{"formula": "rhombohedral ordered AlAs0.4Sb0.6", "sg": "R-3m", "case": "-2% biaxial strain parallel to (11-20)", "xc": "DFT (r2SCAN)", "lattice constant c [Å]": 48.81, "density [g/cm³]": 5.171, "mean distance to the nearest neighbour [Å]": 2.672, "shortest distance from Sb to its first shell of neighbours [Å]": 2.785, "longest distance from Sb to its first shell of neighbours [Å]": 2.889, "strain normal to the (11-20) plane [%]": 2.022}
{"formula": "cubic RhScTe", "sg": "F-43m", "case": "+1.5% biaxial strain parallel to (001)", "xc": "hybrid DFT (HSE06)", "density [g/cm³]": 7.361, "mean distance to the nearest neighbour [Å]": 2.723, "shortest distance from Rh to its first shell of neighbours [Å]": 2.723, "longest distance from Rh to its first shell of neighbours [Å]": 2.723, "strain normal to the (001) plane [%]": -1.338}
{"formula": "AlN (aluminum nitride)", "case": "+1.12% shear, axes [0001] and [11-20]", "xc": "DFT (PBEsol)", "remark": "without LO-TO splitting", "highest zone-center phonon [cm⁻¹]": 715, "expt.": "AlN (F-43m): highest zone-centre phonon 646 cm⁻¹ (film, infrared spectroscopic ellipsometry)"}
{"formula": "tetragonal CaMg2Zn3", "sg": "P4/mmm", "xc": "MACE-MPA-0 (machine-learned potential)", "shear modulus (Hill average) [GPa]": 19.18, "Young's modulus (Hill average) [GPa]": 49.56, "elastic constant C11 [GPa]": 45.43, "elastic constant C12 [GPa]": 34.29, "elastic constant C13 [GPa]": 33.16, "elastic constant C33 [GPa]": 72.25}
{"formula": "rhombohedral As4BIn4Sb", "sg": "R3m", "xc": "hybrid DFT (HSE06)", "calculated band gap [eV]": 0.0}
{"formula": "Ti4Co3Cu", "sg": "Pmmm", "xc": "PET-OMat-S (machine-learned potential)", "remark": "without LO-TO splitting", "highest zone-center phonon [cm⁻¹]": 293}
{"formula": "rhombohedral Mo3Pt2Ta3", "sg": "R32", "xc": "optB86b-vdW", "density of states within about 0.4 eV of the Fermi level [states/eV per atom]": 1.018}
{"formula": "CsMg2Cd2P3", "sg": "R-3m", "xc": "MACE-MPA-0 (machine-learned potential)", "bulk modulus [GPa]": 37}
{"formula": "triclinic LiO8", "sg": "P-1", "xc": "DFT-LDA", "volume [Å³ per atom]": 9}
{"formula": "monoclinic Co2FeTa2V", "sg": "C2/m", "xc": "PBEsol+SOC", "density of states within about 0.2 eV of the Fermi level [states/eV per atom]": 1.155}
{"formula": "rhombohedral In2N7Sc3Y2", "sg": "R3m", "case": "-1.5% biaxial strain parallel to (0001)", "xc": "hybrid DFT (HSE06)", "volume [Å³ per atom]": 12}
{"formula": "triclinic Cd2S3SeSi", "sg": "P1", "case": "in the Hg2SiSeS3 lattice", "xc": "DFT (r2SCAN)", "calculated smallest direct gap [eV]": 2.443}